DFT results

Ni5GaP (P4/mmm) was studied in HSE06, where its formation enthalpy equals -0.48 eV atom⁻¹.
Within LAK, TaF₃Cl (Pm-3m) is found to have a D(E) averaged from about 0.2 eV below to about 0.2 eV above E_F of 0.392 states/eV per atom.
MgSnH6 (P312) was studied in HSE06, where its volume per atom equals 10.4 Å³ per atom.
MnCrB₈ (P2/m) was studied in PBEsol, where its volume per atom equals 7.2 Å³ per atom.
Within r2SCAN, Sc4PtPd2Zn (R-3m) is found to have a C33 of 177.3 GPa, a C44 of 29.59 GPa, a Poisson's ratio (Voigt–Reuss–Hill average) of 0.363, a longitudinal wave velocity of the polycrystalline aggregate of 4.632 km s⁻¹, a polycrystalline transverse sound velocity of 2.149 km s⁻¹ and a Debye temperature from elastic constants of 275.1 K.
Within r2SCAN, B2 CoFe (Pm-3m) (-0.8% uniaxial strain along [001]) is found to have a volume per atom of 11.4 Å³ per atom. As measured, unstrained CoFe (Pm-3m) has a volume of 11.66 Å³/atom (diffraction).
Within r2SCAN, LaOs₂Ge₂ (I4/mmm) is found to have a formation enthalpy of -0.47 eV atom⁻¹.
Within HSE06, TaOF₂ (P4/mmm) (remark: doubtful: it includes the strain energy of another functional's geometry) is found to have a formation enthalpy of -2.81 eV atom⁻¹.
RhCo2Pt2Al5 (P4/mmm) was studied in PBEsol, where its Debye temperature from elastic constants equals 375.4 K.
Within rev-vdW-DF2, sulphur (S) (P3₂21) (uniaxial ε_[0001] = +1.5%, ε_⊥ = 0) (remark: doubtful: it relaxed to a cell whose proportions differ from the given one's by over 8%) is found to have a calculated lowest direct band-gap energy E_dir of 1.770 eV.
Within vdW-DF-cx, NaAu₅Zn (I-4m2) (remark: doubtful: the k-mesh, or the interpolation on it, may be too coarse) is found to have a D(E) averaged from about 0.2 eV below to about 0.2 eV above E_F of 0.196 states/eV per atom.
Within HSE06, MoIr₅Si₄ (P4/mmm) (remark: without LO-TO splitting) is found to have an ω_max(Γ) of 466 cm-1.
Pd₂Al (C2/m) was studied in HSE06, where its formation enthalpy equals -0.95 eV atom⁻¹.
Within SevenNet-0 (machine-learned potential), LuNbSe4 (C2/c) is found to have a volume per atom of 24.4 Å³ per atom.
Within r2SCAN, CdAuF₅ (P-1) (-1.5% (001) biaxial strain) is found to have a calculated lowest direct band-gap energy E_dir of 2.737 eV.
Within r2SCAN, LiScInAl (Pmmm) is found to have a formation enthalpy of -0.40 eV atom⁻¹.
Within PBEsol, Ca2Sc3O6 (C2/m) is found to have a wavenumber of the lowest-lying optical phonon at the Brillouin zone centre (negative if imaginary) of 167.2 cm-1.
La₃Ru₂Ge₃ (C2/m) (same cell size and shape as La₃Ru₂Sn₃) was studied in PBEsol, where its Debye temperature from elastic constants equals 221.9 K.
C38-type manganese aluminum germanide (ε_[100] = +1%, uniaxial) was studied in HSE06, where its D(E) averaged from about 0.2 eV below to about 0.2 eV above E_F equals 0.258 states/eV per atom, its degree of spin polarisation around E_F equals -10.60 % and its largest local spin magnetic moment μ_spin equals 3.865 μ_B. When unstrained MnAlGe (P4/nmm) is measured, the ordered moment is 1.4 μB (powder, for Mn, neutron diffraction).
Within r2SCAN, americium(II) bromide (AmBr₂) (P2₁/c) is found to have a conduction-band effective mass of 0.29 m0.
IrCu3 (C2/m) was studied in rVV10, where its calculated electronic band gap equals 0.00 eV.
Within PET-OMat-S (machine-learned potential), Cd₄ZnHgSe₅Te (Cm) (ε_[001] = -1.5%, uniaxial) is found to have an E_strained − E_unstrained of 0.793 meV/atom and a σ (uniaxial, tension positive) of -0.570 GPa.
AuSi₄Sb₂ (C2/m) (+2% (001) biaxial strain) was studied in PBEsol, where its volume per atom equals 21.7 Å³ per atom.
B11 TiAg (P4/nmm) (ε_[110] = +0.8%, uniaxial) was studied in PET-OMAD-S (machine-learned potential), where its volume per atom equals 16.5 Å³ per atom. Experiment gives unstrained TiAg (P4/mmm) a volume of 17.17 Å³/atom (diffraction).